## tetragonal PZT 50/50 (P4mm, No. 99), ε_biax = +1.2% in the (001) plane
PET-OMat-S (machine-learned potential) results
lowest zone-center optical phonon frequency (negative if imaginary): -60.97 cm-1

## monoclinic SSeSn2 (P2_1/c, No. 14)
LDA results
energy per atom referenced to the Pmn21 atomic arrangement: 1.934 meV/atom

## rhombohedral SbScSe3 (R3m, No. 160)
PET-OMAD-S (machine-learned potential) results
formation energy: -0.5 eV per atom

## trigonal LiSeTeY (P3m1, No. 156)
MACE-MPA-0 (machine-learned potential) results
cell volume per atom: 26 Å³ per atom

## orthorhombic Ni2Si3V3 (Cmcm, No. 63)
GGA-PBE results
largest atomic spin magnetic moment: 0.000 μB

## V2O5 (C2/c), on the lattice of Nb2O5
LDA results
hole effective mass (harmonic mean over directions): 2.188 m0

## trigonal Cd2SeTe (P3m1, No. 156)
GGA-PBE results
cell volume per atom: 33 Å³ per atom

## rock-salt TaC (Fm-3m)
SCAN results
density of states within about 0.2 eV of the Fermi energy: 0.300 states/eV per atom
average electron speed at the Fermi level: 10.06 10⁵ m/s

## AlB2-type magnesium diboride
r²SCAN results
density of states within about 0.2 eV of the Fermi energy: 0.218 states/eV per atom
average electron speed at the Fermi level: 8.762 10⁵ m/s
arithmetic mean of the Voigt and Reuss shear moduli: 129.2 GPa
Hill-averaged Young's modulus: 303.3 GPa
C11: 456.4 GPa
C12: 42.26 GPa
observed: shear modulus = 115.3 GPa (ceramic, resonant ultrasound spectroscopy), Young's modulus = 272.5 GPa (ceramic, resonant ultrasound spectroscopy)

## tetragonal SSeZn2 (P-4m2, No. 115), ε_biax = +2.4% in the (110) plane
GGA-PBE results
cell volume per atom: 22 Å³ per atom

## trigonal N3Nb2Ti (P-3m1, No. 164)
PET-OMAD-S (machine-learned potential) results
arithmetic mean of the Voigt and Reuss shear moduli: 135.6 GPa
Hill-averaged Young's modulus: 351.8 GPa
C11: 457.2 GPa
C12: 157.2 GPa
C13: 240.1 GPa
C33: 409.6 GPa

## Li3Fe3PdO8 (R-3m), +1.6% biaxial strain in the (0001) plane, other dimensions held
GGA-PBEsol results
spin polarization near the Fermi level: -16.10 %
largest atomic spin magnetic moment: 3.797 μB
ΔE vs. the undeformed cell: 4.548 meV/atom
average of the two in-plane principal stresses (tension taken as positive): 4.883 GPa

## Ti2Ta3Nb3C4 (P3m1)
r²SCAN results
a-axis lattice constant: 3.104 angstrom
unit-cell edge length c: 19.76 angstrom
theoretical density: 9.720 g/cc
⟨dNN⟩: 2.178 angstrom
shortest C–X distance (X in the first shell): 2.156 angstrom
longest C bond length in the first coordination shell: 2.194 angstrom

## RuIrGeSi (P21)
BLYP results
formation energy: -0.2 eV per atom

## monoclinic Al3Ga3In2N8 (Pm, No. 6), ordered Pm structure with 67% unlike-atom pairs
HSE06@PBE results
calculated bandgap energy: 2.2 eV

## orthorhombic Co3Fe2Pt (Cmmm, No. 65), [001] axis strained uniaxially by -3%
GGA-PBEsol results
a-axis lattice constant: 4.152 angstrom
unit-cell edge length b: 12.31 angstrom
unit-cell edge length c: 2.722 angstrom
theoretical density: 11.54 g/cc
⟨dNN⟩: 2.405 angstrom
shortest Pt–X distance (X in the first shell): 2.482 angstrom

## cubic LaNbO3 (Pm-3m, No. 221)
vdW-DF-cx results
cell volume per atom: 13 Å³ per atom

## cubic AlRu2W (Fm-3m, No. 225)
GGA-PBE results
theoretical density: 11.92 g/cc
⟨dNN⟩: 2.653 angstrom
a-axis lattice constant: 6.128 angstrom
mean bond length between the W site and its 8 nearest neighbours: 2.653 angstrom

## Cd3MgS2Se2 (Cmm2)
GGA-PBEsol results
remark: doubtful
average electronic part of the relative permittivity: 6.216
static refractive index n(0) averaged over directions: 2.493

## monoclinic GeO8Si3 (C2/m, No. 12), ε_biax = +2% in the (100) plane
r²SCAN results
cell volume per atom: 8 Å³ per atom

## tetragonal Ca3H2I4 (I4/mmm, No. 139), at 3 GPa
PBE0@PBE results
calculated bandgap energy: 4.1 eV

## tetragonal AlO8Si2Ta (I-4m2, No. 119), lattice fixed to that of ScSi2TaO8
LDA results
remark: without LO-TO splitting
top zone-centre optical mode: 984 cm-1

## 4H-silicon carbide (P6_3mc, No. 186), ε_biax = -1.2% in the (0001) plane
HSE06@PBE results
calculated minimum direct energy gap: 4.366 eV
observed: unstrained SiC (cubic, F-43m): smallest direct gap = 6.0 eV (300 K)

## tetragonal N5Sc4Y (I4/m, No. 87)
r²SCAN results
calculated bandgap energy: 0.4 eV